First-principles data

With rVV10, we obtain for NO2 [P-1] (at 4.5 GPa) a mean atomic volume of 10.7 Å^3/atom. As measured, NO2 (P21/c) at ambient pressure has a volume of 13.54 Å³/atom (228 K, diffraction).